First-principles data

Q: What does DFT (r2SCAN) give for AlB4N5 (I-4m2) (-2.25% (001) biaxial strain)?
A: The calculated band gap Eg is 3.65 eV.

Task: estimate the MACE-MPA-0 (machine-learned potential) result for Pb2Sr2Ge2Sb3As (Cm).
Answer: bulk modulus 30 GPa

Task: estimate the DFT (r2SCAN) result for Li2NaN9 (C2/m).
Answer: average high-frequency dielectric constant 2.583 and orientationally averaged refractive index in the long-wavelength limit 1.607

Q: What does DFT (PBEsol) give for CoRhFeSi (F-43m) (remark: without LO-TO splitting)?
A: The highest optical phonon frequency at Γ is 292 cm⁻¹.

Q: What does GW (G0W0 from r²SCAN) give for cubic Hf3N4 (I-43d)?
A: The calculated minimum direct band gap is 1.630 eV.
Experiment gives Hf3N4 (I-43d) a band gap of 1.8 eV (at an unstated temperature, by x-ray absorption and emission).

Q: What does PBEsol on HSE06 bands + spin-orbit coupling give for AuNa3O (Pm-3m) (+3% (001) biaxial strain) (remark: doubtful)?
A: The electron mobility (directional average, 300 K) is 117.0 cm² V⁻¹ s⁻¹, the average electron mobility in the strained plane at 300 K is 125.4 cm² V⁻¹ s⁻¹ and the electron mobility μe normal to the strain plane at 300 K is 100.0 cm² V⁻¹ s⁻¹.

Q: What does PET-OMat-S (machine-learned potential) give for Ta2SrO6 (P-31m)?
A: The cell volume per atom is 14.9 Å³ per atom.
In the lab, Ta2SrO6 (Pnma) shows a volume of 13.12 Å³/atom (diffraction).

Q: What does optB88-vdW give for PtZr6Si2 (P-62m)?
A: The ΔHf is -0.70 eV per atom.

Q: What does DFT (PBEsol) give for tetrataenite (FeNi) (sheared by +3.6% between the [001] and [100] axes)?
A: The D(E) averaged from about 0.2 eV below to about 0.2 eV above EF is 0.636 states/eV per atom, the mean Fermi velocity ⟨vF⟩ is 4.486 10⁵ m/s, the spin polarization near the Fermi level is -33.52 %, the maximum site-projected spin moment is 2.608 μ_B, the E_strain is 6.371 meV atom⁻¹ and the shearing stress (τ) is 5.172 GPa.
As measured, unstrained FeNi (alloy, Fm-3m) has an ordered moment of 2.6 μB (for Fe, neutron diffuse scattering).

Q: What does DFT (PBEsol) give for AlCu2Mg2 (Immm)?
A: The cell volume per atom is 16.1 Å³ per atom.

Task: estimate the PET-OMAD-S+D3(BJ) (machine-learned potential) result for Ag2SrTe2 (I4/mmm) (remark: without LO-TO splitting).
Answer: highest optical phonon frequency at Γ 139 cm⁻¹

Task: estimate the hybrid DFT (HSE06) result for GaAg2BSe3S (P1).
Answer: calculated band gap Eg 2.11 eV

Q: What does rVV10 give for Hg2AtBr3 (Cm)?
A: The bulk modulus is 14 GPa.

Task: estimate the DFT (r2SCAN) result for PtTl2Br2Cl4 (I4/mmm).
Answer: cell volume per atom 27.9 Å³ per atom

Q: What does DFT (PBEsol) give for TaVSn (Imma)?
A: The D(E) averaged from about 0.2 eV below to about 0.2 eV above EF is 0.795 states/eV per atom, the VRH shear modulus G is 72.93 GPa, the modulus of elasticity (Hill average) is 191.9 GPa, the orientationally averaged unscreened plasma frequency is 3.112 eV, the ⟨ρλ⟩ (orientational average) is 15.18 10⁻¹⁶ Ω m² and the Poisson's ratio (Voigt–Reuss–Hill average) is 0.316.

Task: estimate the DFT (PBEsol) result for Fe2TaZr (P4/mmm).
Answer: bulk modulus 199 GPa